DFT results

According to DFT (PBEsol), Hf$_{4}$InN (P2/m, No. 10) has an enthalpy of formation of -0.72 eV/atom.

At the r2SCAN meta-GGA level, Y$_{3}$AsSe$_{2}$ (Immm, No. 71) shows a cell volume per atom of 24.2 A^3/atom.

According to r²SCAN+rVV10, the (11$\bar{2}$3) LaNi$_{4}$B surface (P6/mmm, No. 191) (spin-restricted) has a surface energy σ of 2.05 J m-2.

At the r2SCAN meta-GGA level, the (001) W$_{11}$Al$_{4}$ surface (P$\bar{1}$, No. 2) shows a surface energy σ of 2.99 J m-2.

According to r²SCAN+rVV10, Bi8Ge7RuTe20 (Cm) has a theoretical density of 7.25 g/cm3, an energy relative to competing phases of 79 meV atom⁻¹ and a cohesive energy of 3.07 eV/atom.

At the a fit to the RPA's screening (on r²SCAN's bands) level, Ga$_{2}$TeSe$_{2}$ (I4$_{1}$md, No. 109) shows a range-separation parameter μ of 1.17 Å⁻¹.

At the r2SCAN meta-GGA level, CaGaGeH (P3m1, No. 156) shows an incompressibility of 57 GPa.

According to r²SCAN+U, CaCo$_{3}$O(PO$_{4}$)$_{3}$ (P2$_{1}$/m, No. 11) has an incompressibility of 103 GPa.

According to r2SCAN meta-GGA, the (31-1) surface of Ca2Ti3O8 (C2/m) has a surface energy σ of 0.74 J m-2.

At the r2SCAN meta-GGA level, YB$_{12}$ (Fm$\bar{3}$m, No. 225) shows a cell volume per atom of 8.1 A^3/atom. Experiment gives it a volume of 8.11 Å³/atom (diffraction).

According to r2SCAN meta-GGA, PdLaO₃ (Pnma) has a theoretical density of 7.49 g/cm3, an energy relative to competing phases of 41 meV atom⁻¹, a cohesive energy of 5.46 eV/atom and a Fermi-level density of states of 0.33 per eV per atom.

According to r²SCAN+U, HfW$_{4}$O$_{12}$ (I4/mmm, No. 139) has an enthalpy of formation of -2.32 eV/atom.

According to r2SCAN meta-GGA, CrNi$_{27}$Si$_{26}$ (Pm$\bar{3}$m, No. 221) (remark: the magnetic order is undecided) has a maximum local magnetic moment of 3.20 Bohr magnetons, a net magnetization of 0.09 T and a modulus of the electron spin polarization P(E$_{F}$) of 2 %.

At the r²SCAN+rVV10, averaged at 300 K level, InNbO4 (P2/c) shows a direction-averaged hole mass of 2.57 m_e.

According to r2SCAN meta-GGA, Sn$_{8}$Ge$_{15}$RuO$_{48}$ (P1, No. 1) has a theoretical density of 5.01 g/cm3, an energy relative to competing phases of 111 meV atom⁻¹ and a cohesive energy of 4.85 eV/atom.

According to r²SCAN+U, Cr$_{8}$WMo$_{7}$F$_{48}$ (R$\bar{3}$, No. 148) has a modulus of rigidity of 30 GPa and a Young's modulus E of 69 GPa.

At the DD-r²SCANH with spin-orbit coupling level, Sr$_{6}$CaSn(BO$_{3}$)$_{6}$ (R$\bar{3}$, No. 148) shows a bandgap difference (lowest direct − fundamental, DD-r2SCANH) of 0.07 eV.

At the r²SCAN+rVV10 level, Tl$_{2}$TeS$_{4}$ (P2$_{1}$/c, No. 14) shows a smallest vertical gap to the next band up among states near the conduction band edge of 0.05 eV, a m*$_{e}$ along the lightest axis of 0.63 m_e, a m*$_{e}$ along the heaviest axis of 5.06 m_e, a magnitude of the exchange splitting of the conduction band edge of 0.00 eV, a vertical energy gap from the conduction band edge to the next band up of 0.39 eV and a minimum splitting between the top two valence bands near the VBM of 0.00 eV.

At the HSE06+D3 level, chalcopyrite AgGaTe$_{2}$ shows an enthalpy of formation of -0.31 eV/atom. As measured, it has a formation enthalpy of -140.2 kJ/mol.

At the r2SCAN meta-GGA level, the (211) surface of MgAu2 (I4/mmm) shows a work function Φ of 4.10 eV.

According to r2SCAN meta-GGA, the (0001) Ba$_{4}$Al$_{5}$ surface (P6$_{3}$/mmc, No. 194) (remark: on (0001), next to Al and Ba) has an energy barrier for H$_{2}$ dissociation from the molecularly adsorbed state (r²SCAN) of 0.30 eV, an E$_{a}$(H$_{2}$(g) dissociative adsorption, r2SCAN) of 0.221 eV, a r2SCAN dissociative adsorption energy of H$_{2}$ (adjacent fragments) of -0.73 eV and an energy of the H$_{2}$ dissociation transition state with the r2SCAN functional of 0.22 eV.

At the RPBE level, the (10$\bar{1}$1) Er$_{2}$CoGa$_{3}$ surface (P6$_{3}$/mmc, No. 194) shows a H adsorption energy (RPBE) of -0.60 eV.

According to HSE06 hybrid DFT, Sr$_{2}$(O$_{2}$)F$_{2}$ (C2/m, No. 12) has a theoretical VBM–CBM gap of 5.18 eV.

At the HSE06+D3 level, Mg$_{2}$HgTe$_{3}$ (Cc, No. 9) shows a cell volume per atom of 32.5 A^3/atom.

At the r2SCAN meta-GGA level, Mn$_{4}$Al$_{3}$ (C2/m, No. 12) shows a net transport spin polarization along the majority-spin direction of 0.00 %, a smallest principal value of the plasma frequency tensor of 2.27 eV, a ħω_p (largest principal component) of 3.72 eV, a resistivity–MFP product of 15.1 10⁻¹⁶ Ω m², a resistivity × electron MFP, best axis of 10.2 10⁻¹⁶ Ω m² and a ρλ along the worst axis of 24.7 10⁻¹⁶ Ω m².

At the G₀W₀@r²SCAN (with r²SCAN's spin-orbit coupling added) level, pucherite (BiVO$_{4}$) shows a theoretical E$_{g}$^dir (G0W0+SOC) of 3.87 eV and a theoretical E$_{g}$,dir − E$_{g}$ (G0W0+SOC) of 0.07 eV.

At the r²SCAN+rVV10 level, Mg$_{2}$CdTe$_{3}$ (Cc, No. 9) shows a modulus of rigidity of 13 GPa and a Young's modulus E of 36 GPa.

According to r2SCAN meta-GGA, Li2Si2O5 (Ccc2) has an incompressibility of 83 GPa.

At the r2SCAN meta-GGA level, Sc$_{6}$Sn$_{2}$O (P$\bar{3}$m1, No. 164) shows an enthalpy of formation of -1.16 eV/atom.

According to the study of a defect (r²SCAN, against HSE06's band edges, with one trapped carrier's self-interaction removed), interstitial Cl (Cl$_{\mathrm{i}}$) in Sr$_{2}$Al$_{6}$O$_{11}$ (Pnnm, No. 58) has a ΔH$_{f}$ of the defect at E$_{F}$ = E$_{VBM}$ + E$_{g}$/2 in its most favorable growth limit of 1.97 eV and an interstitial formation energy at mid-gap (elemental reference) of 0.49 eV.

At the a hybrid's calculation of manganese's light (HSE06 ΔSCF on r²SCAN+U's structure, scaled to measurement) level, Mg$_{4}$TeSe$_{2}$S (P$\bar{4}$m2, No. 115) shows an emission energy E$_{em}$ of Mn²⁺ of 2.183 eV.

At the the RPA on formation and cohesion (on r²SCAN's orbitals) level, V$_{4}$Mo$_{3}$Al (P4/mmm, No. 123) shows a ΔE$_{f}$^RPA of -0.15 eV/atom.